Hg2Cd2S3Te [P3m1] by DFT (r2SCAN) -> theoretical band gap 0.0 eV
Li2Br3 [R-3c], at 8 GPa by DFT-LDA -> theoretical band gap 0.0 eV
In2Te3 [Cc] by HSE06@PBE -> theoretical band gap 1.1 eV; vs expt.: In2Te3 (sphalerite, high-temperature, F-43m): band gap 1.0 eV (298 K, approximate)
cubic perovskite SnBaO3 by GW (G0W0@PBE) -> theoretical band gap 2.6 eV; vs expt.: band gap 3.1 eV (perovskite)
Sn2Pb2Se2TeS [P4/mmm] by DFT (PBEsol) (remark: doubtful: the gap is so narrow that the bands may be crossed or inverted) -> theoretical band gap 0.1 eV
Hf2ZrSiSe8 [Amm2] by PBE+D3(BJ) -> theoretical band gap 0.0 eV
B11 TiAg [P4/nmm], -1.5% uniaxial strain along [100] by TPSS -> theoretical band gap 0.0 eV
VZr3B4 [Pm] by DFT (PBEsol) -> theoretical band gap 0.0 eV
altaite (PbTe), [001] axis strained uniaxially by +0.5% by GW (G0W0@PBE) -> theoretical band gap 1.2 eV; vs expt.: unstrained PbTe (rock salt, Fm-3m): band gap 0.32 eV (300 K, earlier experiment)
HfSiO4 [Cmmm], with the lattice vectors of HfGeO4 by DFT (PBE) -> theoretical band gap 1.6 eV; vs expt.: unstrained HfSiO4 (amorphous): band gap 6.0 eV
Ge3Si3N8 [P-6], +2.4% biaxial strain in the (0001) plane by DFT (PBE) -> theoretical band gap 2.7 eV
BaSeTe [Cc] by HSE06@PBE -> theoretical band gap 1.1 eV
Zn2PBr, two-dimensional (2D) nanosheet by DFT (PBE) -> theoretical band gap 0.7 eV
TlYO3 [R32], with the lattice vectors of YInO3 by HSEsol -> theoretical band gap 2.4 eV
InP by DFT (PBE) -> theoretical band gap 0.4 eV; vs expt.: band gap 1.35 eV (cubic (-43m))
CoBrCl, two-dimensional (2D) nanosheet, +0.5% equibiaxial in-plane strain by DFT (PBEsol) -> theoretical band gap 0.0 eV